Computed values

Task: estimate the N12-SX result for cristobalite-type AlPO4 in I-4 (ε_[100] = +2.25%, uniaxial).
Answer: calculated lowest direct bandgap 7.602 eV, strain-induced change in total energy 0.658 meV/atom and tension-positive uniaxial stress 1.166 GPa

Q: What does vdW-DF-cx give for Ag3Tl2BiO6 in C2/m?
A: The mean atomic volume is 17.3 Å³ per atom.

Q: What does MACE-MPA-0 (machine-learned potential) give for PdSe2F in C222_1 (ε_[100] = +2%, uniaxial)?
A: The strain-induced change in total energy is 0.581 meV/atom and the tension-positive uniaxial stress is 0.455 GPa.

Q: What does r²SCAN give for SrNiF6 in R-3m ((11-20)-plane biaxial strain: -3%)?
A: The unit-cell parameter a is 7.000 angstrom, the lattice constant c is 6.427 angstrom, the calculated density is 4.622 g/cm³, the average nearest-neighbor distance is 1.864 angstrom, the shortest center-to-vertex distance in the Ni coordination polyhedron is 1.764 angstrom and the longest center-to-vertex distance in the Ni coordination polyhedron is 1.768 angstrom.
In experiments on unstrained SrNiF6 (R-3m), a = 7.074, c = 6.656 Å (diffraction).

Q: What does r²SCAN give for GaB3Sb2As2 in Cm?
A: The formation energy from the elements is 0.20 eV atom⁻¹.

Task: estimate the GGA-PBEsol result for Y2Mn2CoRuGe4 in C222.
Answer: net spin moment 0.52 μ_B/atom

Q: What does r²SCAN give for TlGaS2 in I4/mcm?
A: The average DOS within approximately ±0.2 eV of the Fermi level is 0.101 states/eV per atom.

Task: estimate the GGA-PBEsol result for WNi2Al in P63/mmc.
Answer: K0 228 GPa

Q: What does GW (G0W0@r2SCAN) give for SrAl2S4 in I422 ((110)-plane biaxial strain: -0.8%)?
A: The calculated E_gap is 5.72 eV.

Q: What does LDA (VWN) give for RbBrCl2 in R-3m (using the CsBrCl2 cell parameters)?
A: The calculated lowest direct bandgap is 2.496 eV.

Q: What does HSE06 give for LaSb2B2N in I4/mmm?
A: The average DOS within approximately ±0.2 eV of the Fermi level is 0.245 states/eV per atom.

Task: estimate the LDA result for SnBi2Te4 in R-3m (remark: without LO-TO splitting).
Answer: highest Γ-point phonon frequency 141 cm⁻¹
In the lab, it shows a highest zone-centre phonon of 131 cm⁻¹ (single crystal, Raman at 514 nm).

Task: estimate the GGA-PBEsol result for Zn3PBrI2 in Pm.
Answer: polycrystalline transverse sound velocity 1.741 km/s and Debye temperature derived from elastic moduli 190.5 K

Q: What does AM05 give for LaPdP in P6_3/mmc?
A: The formation energy from the elements is -1.33 eV atom⁻¹.

Q: What does GGA-PBEsol give for Na2LaScSeS3 in Pm ((010)-plane biaxial strain: -1%)?
A: The mean atomic volume is 22.7 Å³ per atom.

Q: What does HSE06 give for HfZr3Au4Al4 in Imm2?
A: The mean atomic volume is 18.5 Å³ per atom.

Q: What does HSE06 give for Pt3PdSi2 in C222?
A: The calculated E_gap is 0.00 eV.

Q: What does vdW-DF-cx give for CaAg2In in Fm-3m?
A: The average DOS within approximately ±0.2 eV of the Fermi level is 0.427 states/eV per atom and the Fermi-surface average of vF is 8.000 10⁵ m/s.

Q: What does r²SCAN give for B3GaN4 in P3m1 (remark: doubtful)?
A: The effective mass of electrons is 1.27 m_0.

Task: estimate the GGA-PBEsol result for RbMgH2F in P4/mmm (ε_[110] = +1.5%, uniaxial).
Answer: mean atomic volume 13.6 Å³ per atom

Q: What does r2SCAN+rVV10 give for TiZrSeTe3 in P3m1 (using the TiMoSeTe3 cell parameters)?
A: The lowest zone-center optical phonon frequency (negative if imaginary) is 22.32 cm⁻¹.

Q: What does r²SCAN give for Sn5Si7 in Cm (pressurized to 1.5 GPa)?
A: The average DOS within approximately ±0.4 eV of the Fermi level is 0.091 states/eV per atom.

Task: estimate the GGA-PBEsol result for YTa2Ga4 in I4/mmm.
Answer: intrinsic resistivity at 300 K 30.2 μΩ-cm

Task: estimate the HSE06 result for LiTlHfF6 in P312.
Answer: calculated lowest direct bandgap 6.978 eV

Task: estimate the LDA result for Ti2RuCu in Fm-3m.
Answer: average DOS within approximately ±0.2 eV of the Fermi level 0.792 states/eV per atom and Fermi-surface average of vF 3.259 10⁵ m/s

Q: What does SevenNet-0 (machine-learned potential) give for Li4Sr3Sn2N6 in C2/m?
A: The largest normal-mode wavenumber at the simulation cell's Brillouin-zone center is 637.3 cm⁻¹.

Q: What does r²SCAN give for YOsH6 in R-3m?
A: The mean atomic volume is 8.5 Å³ per atom.

Q: What does GGA-PBEsol give for Sc2Te3 in P2_1/m?
A: The mean atomic volume is 28.8 Å³ per atom.
Measurements on Sc2Te3 (Fddd) find a volume of 29.41 Å³/atom (298 K, diffraction).

Task: estimate the r²SCAN result for AuCu4In2Sn in Pmm2.
Answer: average distance between In and its 6 nearest neighbours 2.680 angstrom

Q: What does r²SCAN give for CaCdAl8O14 in C2 (ε_[010] = +1.5%, uniaxial)?
A: The longest center-to-vertex distance in the O coordination polyhedron is 1.802 angstrom.

Task: estimate the GGA-PBEsol result for HfZr2CN2 in Immm.
Answer: lowest zone-center optical phonon frequency (negative if imaginary) 152.5 cm⁻¹, electron-phonon coupling strength λ 0.496 and electron mean free path λ (300 K) 8.421 nm

Q: What does HSE06 give for In2Al3P2Sb3 in R3m (pressurized to 1 GPa)?
A: The mean atomic volume is 27.3 Å³ per atom.